DFT results

Q: What does PBEsol give for monoclinic Co2P2O7 (space group P21/c) (remark: not the ground state)?
A: The highest spin magnetic moment among all atomic sites is 2.538 Bohr magnetons.

Task: estimate the PBEsol result for a (010) thin film of La5RuSn2 (about 12 Å thick (on the ordered crystal's own axes), with Lu for the outermost La).
Answer: work function 3.38 eV

Q: What does r2SCAN give for cubic SrTl(110) surface (space group Pm-3m) (14.2 Å film)?
A: The mean nearest-neighbour (NN) spacing is 3.487 Å, the slab thickness d between the centres of the outermost atoms is 11.64 Å and the min. internuclear distance is 3.480 Å.

Q: What does optB88-vdW give for a nanosheet of monoclinic NbSn2S4Se2 (space group C2/m) (3 layers)?
A: The near-Fermi-level density of states (DOS, window half-width ≈ 0.2 eV) is 0.236 states/eV per atom.

Task: estimate the HSE06 result for tetragonal KCu4S3 (space group P4/mmm).
Answer: near-Fermi-level density of states (DOS, window half-width ≈ 0.4 eV) 0.356 states/eV per atom

Measurements on undoped AgAlS2 (I-42d) find a band gap of 3.19 eV (single crystal, 300 K, thermoreflectance).
Q: What does HSE06 give for Hg_Al in trigonal AgAlS2 (space group P3m1) (1 in 9)?
A: The theoretical width of the largest electronic gap close to EF is 2.208 eV and the theoretical energy of the lowest unoccupied state relative to the highest occupied state is 0.000 eV.

Q: What does LDA give for hexagonal Nb2IrCo3(10-10) surface (space group P63/mmc) (8.2 Å film)?
A: The near-Fermi-level density of states (DOS, window half-width ≈ 0.2 eV) is 1.297 states/eV per atom.

Q: What does LDA give for trigonal CaSn2Te3 (space group P-3m1) (remark: doubtful: it includes the strain energy of another functional's geometry)?
A: The formation energy per atom is -0.69 eV atom⁻¹.

Task: estimate the r2SCAN result for Mn_Ni in hexagonal NiFe (space group P63/mmc) (1 in 18) (remark: doubtful).
Answer: total spin moment ms of the cell 65.41 Bohr magnetons

Task: estimate the PBEsol result for monoclinic BiSb3Se6(100) surface (space group P21/m) (11.4 Å film).
Answer: E_vac − E_VBM 5.06 eV

Task: estimate the PBEsol result for N_O in rhombohedral La3SeO3 (space group R-3) (16.7% N).
Answer: theoretical width of the largest electronic gap close to EF 1.146 eV and theoretical energy of the lowest unoccupied state relative to the highest occupied state 0.352 eV

Task: estimate the PET-OMat-S+D3(BJ) (machine-learned potential) result for triclinic K3Na3Pt3SbTe5 (space group P1) (far pair).
Answer: pair interaction energy E_int (negative values indicate attraction) -0.027 eV

In experiments on PbI2 (P-3m1), the formation enthalpy is -41.9 kcal/mol (298 K).
Task: estimate the rVV10 result for 14H-PbI2 (space group P3m1).
Answer: formation energy per atom -0.99 eV atom⁻¹

Q: What does GW (G0W0@r2SCAN) give for O_F in α-cristobalite BeF2 (space group P41212) (1 in 16) (remark: doubtful)?
A: The theoretical width of the largest electronic gap close to EF is 7.253 eV.

Q: What does PBEsol+U give for Lu substituting for Ba (8-fold site) in Ba6Ni5O15 (space group R32) (1 in 6)?
A: The total spin moment ms of the cell is 5 Bohr magnetons and the highest spin magnetic moment among all atomic sites is 1.950 Bohr magnetons.

Q: What does DD-r2SCANH give for Se_Mg in antifluorite Mg2C (3.85% Se) (remark: doubtful: the cell's symmetry or starting geometry may have kept it from a lower structure)?
A: The theoretical width of the largest electronic gap close to EF is 1.588 eV and the theoretical energy of the lowest unoccupied state relative to the highest occupied state is 1.588 eV.

Q: What does PBEsol give for tetragonal Hf4NbN5(001) surface (space group I4/m) (9.0 Å film)?
A: The γ_surf is 1.73 J m⁻².

Q: What does r2SCAN+SOC give for the (100) surface of Pt4In (space group I4/m) (12.5 Å film) (remark: doubtful: it includes the strain energy of another functional's geometry)?
A: The γ_surf is 1.68 J m⁻².

Q: What does r2SCAN-L give for B_C in hexagonal Nb2AuC (space group P63/mmc) (1 in 8) (remark: doubtful: it includes the strain energy of another functional's geometry)?
A: The substitution energy E_sub is 0.44 eV.

Q: What does r2SCAN+SOC give for tetragonal MoAl(100) surface (space group P4/nmm) (9.6 Å film)?
A: The theoretical band-gap energy is 0.00 eV.

Q: What does PBEsol give for Ag5Cu4 (space group Fmm2)?
A: The mean atomic volume is 14.4 Å3/atom.

Q: What does SCAN+rVV10 give for Sc12In3Sn (space group P4/mmm) (remark: doubtful: the average over energy may be far from the value at the Fermi level itself, and can even change the other way)?
A: The near-Fermi-level density of states (DOS, window half-width ≈ 0.4 eV) is 1.466 states/eV per atom.

Q: What does HISS give for tetragonal Ti3Sb(101) surface (space group I4/mcm) (11.6 Å film)?
A: The work function is 3.67 eV.

Q: What does HSE06 give for monoclinic Ca2MnV2O8 (space group C2/m)?
A: The theoretical band-gap energy is 2.05 eV.